{"formula": "Ba11(CN2)2N6", "sg": "P4_2/mnm, no. 136", "xc": "r2SCAN", "V/N [Å^3/atom]": 23.6}
{"formula": "Ba4CuIr2O9", "sg": "P1, no. 1", "xc": "r2SCAN+U", "V/N [Å^3/atom]": 15.3}
{"formula": "WMoCr2", "sg": "Fm-3m, no. 225", "xc": "r2SCAN", "V/N [Å^3/atom]": 13.6}
{"formula": "Rb2AgAcBr6", "sg": "P21/c", "xc": "r2SCAN+rVV10", "V/N [Å^3/atom]": 35.6}
{"formula": "Rb3Ge2I7", "sg": "I4/mmm, no. 139", "xc": "r2SCAN+rVV10", "V/N [Å^3/atom]": 42.1}
{"formula": "Mg3Ga2", "sg": "P4/mbm, no. 127", "xc": "r2SCAN", "V/N [Å^3/atom]": 19.8}
{"formula": "Sr5Ga2Bi", "sg": "I4/mcm, no. 140", "xc": "r2SCAN", "V/N [Å^3/atom]": 35.9}
{"formula": "Na2CoAgH6", "sg": "P-3m1, no. 164", "xc": "r2SCAN", "V/N [Å^3/atom]": 11.2}
{"formula": "CaTiN2", "sg": "P4/nmm, no. 129", "xc": "r2SCAN", "V/N [Å^3/atom]": 13.4, "observed": "CaTiN2 (Pmmn): volume = 13.41 Å³/atom (293 K, diffraction)"}
{"formula": "Ce2NpTaN6", "sg": "P2_1/c, no. 14", "xc": "r2SCAN", "V/N [Å^3/atom]": 13.5}
{"formula": "TiTa2Sb", "sg": "P42/mmc", "xc": "r2SCAN", "V/N [Å^3/atom]": 18.1}
{"formula": "NaZnRhF6", "sg": "P-31c, no. 163", "xc": "r2SCAN", "V/N [Å^3/atom]": 12.9}
{"formula": "Y3CoNi2", "sg": "Pnma, no. 62", "xc": "r2SCAN", "V/N [Å^3/atom]": 20.6}
{"formula": "TiCr2Ni9", "sg": "P4/mmm, no. 123", "xc": "r2SCAN", "V/N [Å^3/atom]": 11.1}
{"formula": "C2H12F6N2Si", "sg": "C2/c", "xc": "r2SCAN+rVV10", "V/N [Å^3/atom]": 8.8}
{"formula": "C1b MnRhSb", "xc": "r2SCAN", "V/N [Å^3/atom]": 18.9, "observed": "volume = 19.34 Å³/atom (diffraction)"}
{"formula": "rubidium phosphate", "sg": "Pnma, no. 62", "xc": "r2SCAN", "V/N [Å^3/atom]": 19.1}
{"formula": "lanthanum rhodate", "sg": "Imma, no. 74", "xc": "r2SCAN", "V/N [Å^3/atom]": 12.5, "observed": "LaRhO3 (Pnma): volume = 12.43 Å³/atom (294 K, diffraction)"}
{"formula": "Zr2FeCo2", "sg": "Immm, no. 71", "xc": "r2SCAN", "V/N [Å^3/atom]": 15.6}
{"formula": "Ca2Ir3Si5", "sg": "C2/c, no. 15", "xc": "r2SCAN", "V/N [Å^3/atom]": 16.5}
{"formula": "CsAg(SeO4)2", "sg": "C2/m, no. 12", "xc": "r2SCAN", "V/N [Å^3/atom]": 16.9}
{"formula": "CeCuAl", "sg": "P-62m", "xc": "r2SCAN", "V/N [Å^3/atom]": 20.1}
{"formula": "Ti4TaAl3", "sg": "P4/mmm, no. 123", "xc": "r2SCAN", "V/N [Å^3/atom]": 16.4}
{"formula": "Sc3Ru2PdSn3", "sg": "P-62m, no. 189", "xc": "r2SCAN", "V/N [Å^3/atom]": 18.8}